Calculated properties

spinel MgRh₂O₄ in Fd3̄m, #227 (compare: mixture) was studied in DFT (LDA), where its volume in LDA equals 10.76 Å³ per atom and its formation energy in LDA equals -1.549 eV per atom. As measured, it has a volume of 11.08 Å³/atom (diffraction). Within DFT (LDA), cubic intermetallic PtCu in Pm3̄m, #221 (compare: structure) is found to have a volume in LDA of 12.83 Å³ per atom and a formation energy in LDA of -0.087 eV per atom. hexagonal hafnium gallium germanide (Hf₅GaGe₃) in P6₃/mcm, #193 (compare: mixture) was studied in DFT (LDA), where its volume in LDA equals 17.39 Å³ per atom and its formation energy in LDA equals -0.724 eV per atom. orthorhombic actinium gold silicide (Ac₃Au₂Si₂) in Immm, #71 (compare: mixture) was studied in DFT (LDA), where its volume in LDA equals 26.27 Å³ per atom and its formation energy in LDA equals -0.731 eV per atom. hexagonal erbium osmium boride (ErOs₃B₂) in P6/mmm, #191 (compare: mixture) was studied in DFT (LDA) (remark: 4f levels left out), where its volume in LDA equals 12.79 Å³ per atom and its formation energy in LDA equals -0.343 eV per atom. Within DFT (LDA), C54 TiGe2 in Fddd (compare: elements) is found to have a volume in LDA of 15.08 Å³ per atom and a formation energy in LDA of -0.523 eV per atom. In the lab, TiGe2 (Fddd) shows a volume of 15.97 Å³/atom (diffraction). Within DFT (LDA), cubic intermetallic CaSn₃ in Pm3̄m, #221 (compare: mixture) is found to have a volume in LDA of 24.85 Å³ per atom and a formation energy in LDA of -0.478 eV per atom. Measurements on it find a volume of 26.49 Å³/atom (diffraction) and a formation enthalpy of -179.9 kJ/mol (powder, 298 K, experimental value quoted from Kubaschewski and Villa). Within DFT (LDA), monoclinic intermetallic Ba₂Pd₂Sn in C2/c, #15 (compare: structure) is found to have a volume in LDA of 25.72 Å³ per atom and a formation energy in LDA of -0.705 eV per atom. rock salt YTe (compare: structure) was studied in DFT (LDA), where its volume in LDA equals 27.38 Å³ per atom and its formation energy in LDA equals -1.420 eV per atom. As measured, it has a volume of 28.57 Å³/atom (diffraction). Within DFT (LDA), orthorhombic strontium aluminum oxide (Sr₂Al₂O₅) in Ima2, #46 (compare: mixture) is found to have a volume in LDA of 11.94 Å³ per atom and a formation energy in LDA of -3.319 eV per atom. cubic rhenium arsenide (Re₃As₇) in Im3̄m, #229 (compare: mixture) was studied in DFT (LDA), where its volume in LDA equals 16.46 Å³ per atom and its formation energy in LDA equals -0.130 eV per atom. Experiment gives Re3As7 (Im-3m) a volume of 16.54 Å³/atom (diffraction) and a formation enthalpy of -95.395 kJ/mol (single crystal, 298.15 K). hexagonal intermetallic La₃Mg₃Ni₂Au in P6̄2m, #189 (compare: mixture) was studied in DFT (LDA), where its volume in LDA equals 21.50 Å³ per atom and its formation energy in LDA equals -0.382 eV per atom. Within DFT (LDA), trigonal intermetallic Er₃Pt₂ in P3̄m1, #164 (compare: mixture) (remark: 4f levels left out) is found to have a volume in LDA of 22.34 Å³ per atom and a formation energy in LDA of -1.085 eV per atom. Within DFT (LDA), tetragonal intermetallic BaAl₄ in I4/mmm, #139 (compare: mixture) is found to have a volume in LDA of 22.34 Å³ per atom and a formation energy in LDA of -0.274 eV per atom. In experiments on it, the formation enthalpy is -28 kcal/mol (298 K). Within DFT (LDA), orthorhombic beryllium uranium oxide (BeUO₄) in Cmcm, #63 (compare: mixture) is found to have a volume in LDA of 11.59 Å³ per atom and a formation energy in LDA of -3.113 eV per atom. orthorhombic Mo₃Ge₄Si₂ in Pnma, #62 (compare: mixture) was studied in DFT (LDA), where its volume in LDA equals 14.66 Å³ per atom and its formation energy in LDA equals -0.359 eV per atom. tetragonal intermetallic Dy₅Pd₂Bi in I4/mcm, #140 (compare: mixture) was studied in DFT (LDA) (remark: 4f levels left out), where its volume in LDA equals 24.10 Å³ per atom and its formation energy in LDA equals -0.728 eV per atom. orthorhombic nickel cadmium boride (Ni₇Cd₂B₇) in Cmcm, #63 (compare: mixture) was studied in DFT (LDA), where its volume in LDA equals 9.06 Å³ per atom and its formation energy in LDA equals -0.244 eV per atom. orthorhombic cesium barium indium telluride (CsBaInTe₃) in Cmcm, #63 (compare: mixture) was studied in DFT (LDA), where its volume in LDA equals 40.57 Å³ per atom and its formation energy in LDA equals -1.040 eV per atom. Within DFT (LDA), rhombohedral intermetallic SmLu₂Pd₂ in R3̄, #148 (compare: mixture) (remark: 4f levels left out) is found to have a volume in LDA of 21.92 Å³ per atom and a formation energy in LDA of -0.684 eV per atom. Within DFT (LDA), Ge2SiO6 in C2 (compare: mixture) is found to have a volume in LDA of 12.67 Å³ per atom and a formation energy in LDA of -2.284 eV per atom. rhombohedral Na₃POS₃ in R3m, #160 (compare: structure) was studied in DFT (LDA), where its volume in LDA equals 17.88 Å³ per atom and its formation energy in LDA equals -1.301 eV per atom. In the lab, Na3POS3 (Cmc21) shows a volume of 20.36 Å³/atom (diffraction).